DFT results

We ran AM05 on HfTiO4 [P2_1, No. 4] (remark: doubtful: it includes the strain energy of another functional's geometry) and found that its formation energy is -3.32 eV per atom. Experiment gives HfTiO4 (orthorhombic alpha-PbO2 type, disordered, Pbcn) a formation enthalpy of -2034 kJ/mol (powder, 298 K, oxide-melt solution calorimetry with tabulated oxide enthalpies).

When Na4Ni2AlGaF14 [C2/m] is calculated with optB88-vdW (remark: not the ground state; doubtful: it includes the strain energy of another functional's geometry), the formation energy is -2.83 eV per atom.